Calculated properties

Task: estimate the GGA-PBEsol result for Hg_Al (4-fold site) in MgAl2O4 (magnesium aluminum oxide) (R3m) (1/8 substitution).
Answer: calculated widest band gap in the vicinity of the Fermi level 2.600 eV and calculated energy gap between occupied and unoccupied states 0.000 eV

Q: What does mBJ give for a neutral O vacancy (3-fold site) in SnSiO4 (P-421m) (24-atom cell)?
A: The calculated widest band gap in the vicinity of the Fermi level is 2.736 eV and the calculated energy gap between occupied and unoccupied states is 2.736 eV.

Q: What does PBE+D4 give for Se_Te (5-fold site) in LaOBiTe2 (Cmme) (1/12 substitution)?
A: The calculated widest band gap in the vicinity of the Fermi level is 0.573 eV and the calculated energy gap between occupied and unoccupied states is 0.573 eV.

Task: estimate the WC result for N substituting for O (next to 3 Sn and 1 Zn) in MgZnSn4O10 (Amm2) (5% N).
Answer: calculated widest band gap in the vicinity of the Fermi level 0.829 eV and calculated energy gap between occupied and unoccupied states 0.829 eV

Task: estimate the HSE result for V_Sc^{0} (site 2 of 2) in Sc2GaAlS6 (scandium gallium aluminum sulfide) (R3) (30-atom supercell) (remark: doubtful: the moment doesn't fit the electron count, so bands are partly filled on this k-mesh).
Answer: calculated widest band gap in the vicinity of the Fermi level 1.668 eV, calculated energy gap between occupied and unoccupied states 0.000 eV, total magnetization of the cell 2.5 Bohr magnetons and largest atomic spin magnetic moment 0.295 Bohr magnetons

As measured, MgGeN2 (Pna21) has a band gap of 4.28 eV (film, optical transmittance).
Q: What does HSE give for MgGeN2 (P3m1) (ε_biaxial = -0.5%, strain plane (0001) in the ordered-cell basis) (remark: doubtful)?
A: The calculated widest band gap in the vicinity of the Fermi level is 1.310 eV.

Q: What does HSE06@PBE give for V_S^{0} in a sheet of Ge2SSe (36-atom supercell)?
A: The calculated widest band gap in the vicinity of the Fermi level is 1.022 eV and the calculated energy gap between occupied and unoccupied states is 1.022 eV.

In experiments on undoped AlN (wurtzite, P63mc), the band gap is 5.9 eV (300 K).
Q: What does r2SCAN+D3(BJ)-ATM give for C_N in AlN (aluminum nitride) (doped at 1 in 24, biaxially strained by +2.4% in the (0001) plane)?
A: The calculated widest band gap in the vicinity of the Fermi level is 3.175 eV and the calculated energy gap between occupied and unoccupied states is 1.079 eV.

Task: estimate the PW91 result for Ga_Si in GeSiO4 (Cmmm) (1/8 substitution).
Answer: calculated widest band gap in the vicinity of the Fermi level 2.926 eV and calculated energy gap between occupied and unoccupied states 0.000 eV

Task: estimate the HSE06@PBE result for V_O^{0} (10-fold site) in Hf3ZrO8 (hafnium zirconium oxide) (I-42m) (24-atom supercell).
Answer: calculated widest band gap in the vicinity of the Fermi level 3.526 eV and calculated energy gap between occupied and unoccupied states 2.083 eV

Q: What does HSE give for GeSi7 (P3m1)?
A: The calculated widest band gap in the vicinity of the Fermi level is 0.972 eV and the calculated energy gap between occupied and unoccupied states is 0.972 eV.

Task: estimate the r²SCAN result for a neutral Al-on-Ga antisite (site 1 of 2) in InGa2AlSb4 (R3m) (32-atom cell).
Answer: calculated widest band gap in the vicinity of the Fermi level 0.348 eV and calculated energy gap between occupied and unoccupied states 0.348 eV

Q: What does HSEsol give for WMoS2Te2 (P3m1)?
A: The calculated widest band gap in the vicinity of the Fermi level is 0.836 eV and the calculated energy gap between occupied and unoccupied states is 0.836 eV.

Task: estimate the HSE06@PBE result for Ga8Te3Se4S (P3m1).
Answer: calculated widest band gap in the vicinity of the Fermi level 0.804 eV and calculated energy gap between occupied and unoccupied states 0.804 eV

Task: estimate the r²SCAN result for Al3BAs4 (P3m1).
Answer: calculated widest band gap in the vicinity of the Fermi level 0.503 eV and calculated energy gap between occupied and unoccupied states 0.503 eV

Task: estimate the mBJ result for Zn substituting for Bi in LiBiSn2O6 (R3) (1 in 4).
Answer: calculated widest band gap in the vicinity of the Fermi level 3.309 eV and calculated energy gap between occupied and unoccupied states 0.000 eV